{"compound": "AgGaMg2O4", "space_group": "I-42m, no. 121", "method": "r2SCAN meta-GGA", "computed minimum direct energy gap [eV]": 1.856}
{"compound": "AgCuGa2S2Te2", "space_group": "C2, no. 5", "system": "on the lattice of AgCuIn2S2Te2", "method": "r2SCAN meta-GGA", "computed minimum direct energy gap [eV]": 0.301}
{"compound": "AgNbO3", "space_group": "R-3c, no. 167", "method": "DFT-LDA", "computed minimum direct energy gap [eV]": 1.182, "experimental value": "AgNbO3 (Pbcm): band gap 2.8 eV (polycrystal, UV-vis absorption)"}
{"compound": "Al2In3P2Sb3", "space_group": "R3m, no. 160", "method": "PBEsol0", "computed minimum direct energy gap [eV]": 1.005}
{"compound": "KO3Ta", "space_group": "Pm-3m, no. 221", "method": "HSE06 hybrid DFT", "computed minimum direct energy gap [eV]": 4.136, "experimental value": "smallest direct gap 4.35 eV (single crystal, spectroscopic ellipsometry)"}
{"compound": "At2Cl", "space_group": "C2, no. 5", "method": "rVV10", "computed minimum direct energy gap [eV]": 0.935}
{"compound": "F2HK", "space_group": "P63/mmc, no. 194", "method": "QSGW", "computed minimum direct energy gap [eV]": 12.88}
{"compound": "HT-CoLiO2", "system": "+2.4% uniaxial strain along [1-100]", "method": "DFT (PBEsol)", "computed minimum direct energy gap [eV]": 0.979}